Simulation summary

With MS2, we obtain for substitutional nitrogen on the sulfur site (N$_{\mathrm{S}}$) (site 2 of 3) in ordered PtS$_{1.5}$Te$_{0.5}$ (P3m1) (1/12 substitution) (remark: doubtful: it includes the strain energy of another functional's geometry) a substitution energy of 3.45 eV.

Calculations on the (11-20) surface of Zr2AlC MAX phase (P63/mmc) (8.2 Å film) with PET-MAD-S 1.6 (machine-learned potential) yield a surface energy of 2.08 J/m².

With DFT-LDA, we obtain for a neutral Te vacancy (site 4 of 4) in WMo3Te8 (Imm2) (24-atom cell) a computed gap between filled and empty levels of 0.171 eV.

With r2SCAN meta-GGA, we obtain for As substituting for P in NbPO5 (P4/nmm) (1 in 4) (remark: doubtful: it includes the strain energy of another functional's geometry) a substitution energy of 4.40 eV.

Calculations on a neutral vacant oxygen site (Va$_{\mathrm{O}}$) (site 4 of 4) in ScInSi$_2$O$_7$ (C2) (pure-element reservoirs, 33-atom supercell) with MS2 (remark: doubtful: it includes the strain energy of another functional's geometry) yield a formation energy of 5.52 eV.

With DFT (PBEsol), we obtain for ZrTaW$_2$Si$_8$ (C222) a mean distance from Ta to its 14 nearest neighbours of 2.845 Å.

Calculations on neutral lithium in an interstitial position (Li$_{\mathrm{i}}$) in Sn$_2$GeSiO$_8$ (C2) (pure-element reservoirs, 24-atom supercell) with r2SCAN meta-GGA yield a formation energy of 0.22 eV.

With r2SCAN meta-GGA, we obtain for OsGa3 (P42/mnm) a computed band gap of 0.83 eV.

Calculations on a (110) slab of Zn$_2$SO (P4/mmm) (d$_{slab}$ = 7.1 Å) with DFT (PBE) yield an electron affinity of 4.62 eV.

Experimentally, Sb2S1.5Se1.5 (alloy, Pnma) has a band gap of 1.33 eV (nanostructure, optical absorption). Calculations on ordered Sb$_2$S$_{1.5}$Se$_{1.5}$ (Pmn2$_1$) with PBE+D3(BJ) yield a computed smallest direct gap of 0.977 eV.

With PBE+D3(BJ), we obtain for a neutral vacant selenium site (Va$_{\mathrm{Se}}$) (next to 2 Ti and 1 Zr) in ordered Zr$_{0.5}$Ti$_{0.5}$Se$_2$ (P2/m) (+2.4% biaxial strain in the (100) plane, 24-atom supercell) a mean outward shift of the defect site's first shell of neighbours of 0.381 Å and a largest shift of a host atom of 0.397 Å.

With DFT (PBEsol), we obtain for a (11$\bar{2}$0) slab of CoPd (P$\bar{6}$m2) (d$_{slab}$ = 5.3 Å) a density of states within about 0.2 eV of the Fermi level of 1.397 states/eV per atom, a spin polarisation near the Fermi level of -78.39 % and a largest spin moment on one atom of 2.024 μB.

With DFT (PBE), we obtain for a (10$\bar{1}$0) slab of MgCaO$_2$ (R$\bar{3}$m) (d$_{slab}$ = 4.6 Å) an electron affinity of 1.14 eV.

With PET-OMat-S (machine-learned potential), we obtain for CdMgSSe (P3m1) a volume of 26.5 Å³ per atom.

With r2SCAN+rVV10, we obtain for the (010) surface of Cd2HgSTe2 (Imm2) (4.5 Å film) a computed band gap of 1.36 eV.

When the (110) surface of ZnSe (F-43m) is measured, the surface energy is 0.6 J/m² ((110) face, fracture energy, fracture experiments). With DFT-LDA, we obtain for a (110) slab of ZnSe (d$_{slab}$ = 10.0 Å) (remark: doubtful: it includes the strain energy of another functional's geometry) a surface energy of 0.52 J/m².